Calculated properties

formula, symmetry, system, theory, remark, result, lab value
PtNi7, Fm-3m, -, GGA-PBEsol, -, lowest Γ-point phonon frequency excluding acoustic modes (imaginary reported as negative) 112.9 cm^-1, -
HgWN2, P63/mmc, -, LDA, -, N(E) within ~0.2 eV of E_F 0.351 states/eV per atom, -
Hf2VSSe5, P3m1, -, r²SCAN+rVV10, -, mean atomic volume 23 Å3/atom, -
tetragonal zircon bismuth vanadate, -, under uniaxial strain of +0.8% in the [100] direction, HSE, -, unit cell dimension c 6.396 Å; ρ 6.250 g cm⁻³; mean nearest-neighbour distance 1.817 Å; shortest bond length from V to its first coordination sphere 1.701 Å; longest V bond length in the first coordination shell 1.702 Å; average Poisson strain -0.145 %, "unstrained BiVO4 (I41/amd): a = 7.307, c = 6.466 Å; unstrained BiVO4 (dreyerite, I41/amd): density = 6.25 g/cm³ (X-ray)"
Ti₂ZnN MAX phase, -, -1% biaxial strain parallel to (0001), GGA-PBEsol, without LO-TO splitting, top zone-centre optical mode 644 cm^-1, -
Hf5ZrO6, P-6, -, SevenNet-0 (machine-learned potential), -, lowest Γ-point phonon frequency excluding acoustic modes (imaginary reported as negative) 82.73 cm^-1, -
Ti₂TaAl₃, No. 164, -, GGA-PBEsol, -, ΔE_f -0.3 eV/atom, -
Ni₂AgSn₂, No. 156, -, GGA-PBEsol, without LO-TO splitting, top zone-centre optical mode 243 cm^-1, -
HfPbGe₂O₈, No. 65, -, LDA, -, theoretical minimum direct energy gap 1.072 eV, -
Al₄AsS₃, No. 139, -, HSE, -, N(E) within ~0.4 eV of E_F 0.283 states/eV per atom; highest Γ-point phonon frequency of the simulation cell 286.6 cm^-1, -
ZnCdS₂, No. 115, -, SevenNet-l3i5 (machine-learned potential), -, excess enthalpy over a mechanical mixture of F-43m ZnS and F-43m CdS 14.24 meV/atom, -
SnGe₅, No. 44, +4.5% biaxial strain parallel to (010), GFN1-xTB (tight binding), -, strain energy per atom 37.83 meV/atom; mean in-plane stress (negative in compression) 4.908 GPa, -
SrCaSb, No. 139, under 2 GPa, r²SCAN, without LO-TO splitting, top zone-centre optical mode 225 cm^-1, -
Mg2V3O8, P63mc, -, vdW-DF-cx, -, highest spin moment of any atom 0.921 Bohr magnetons, -
PtZn, No. 129, -, r²SCAN+SOC, -, mean atomic volume 15 Å3/atom, PtZn (P4/mmm): volume = 14.40 Å³/atom (diffraction)
CsSnSb, R3m, -, LDA, -, ΔE_f -0.4 eV/atom, -
mercury(II) cyanamide, No. 14, under uniaxial strain of -1.2% in the [001] direction, HSE, -, theoretical minimum direct energy gap 3.390 eV, -
MgCdSSe, No. 25, -, GGA-PBEsol, -, mean atomic volume 25 Å3/atom, -
NaBGeO₄, No. 82, -, HSE, -, ρ 3.524 g cm⁻³; mean nearest-neighbour distance 1.628 Å; a 4.812 Å; unit cell dimension c 6.934 Å; ⟨d⟩ from the Na site to its 4 NNs 2.281 Å, -
MgMnNi4Au2N2, I4/mmm, -, HSE, not the ground state; doubtful, ΔE_f -0.3 eV/atom, -
Ta₃Nb₃As₃Sb₂P, No. 5, -0.75% biaxial strain parallel to (001), r²SCAN, -, longest Nb bond length in the first coordination shell 2.733 Å; out-of-plane strain normal to (001) 0.323 %, -
In2PbBi2, C2/m, -, GGA-PBEsol, -, ρ 9.809 g cm⁻³; mean nearest-neighbour distance 3.200 Å; a 9.518 Å; lattice parameter b 5.585 Å; unit cell dimension c 11.52 Å; β angle of the conventional unit cell 109.0 °, -
K2RuO2F, P-3m1, -, GGA-PBEsol, -, elastic constant C13 53.38 GPa; elastic constant C33 148.7 GPa; elastic constant C44 47.96 GPa; highest spin moment of any atom 0.400 Bohr magnetons; ν_VRH 0.291; longitudinal acoustic velocity (polycrystalline average) 5.790 km/s, -
Cd₂Zn₅S₄Se₃, No. 160, -, r²SCAN, -, lowest Γ-point phonon frequency excluding acoustic modes (imaginary reported as negative) 25.69 cm^-1; lattice thermal conductivity (κ_xx + κ_yy + κ_zz)/3 at 300 K 5.374 W m-1 K-1; lattice thermal conductivity perpendicular to the c axis at 300 K 6.082 W m-1 K-1; c-axis κ_lat at 300 K 3.957 W m-1 K-1; average lattice thermal conductivity of the isotopically pure crystal at 300 K 5.541 W m-1 K-1, -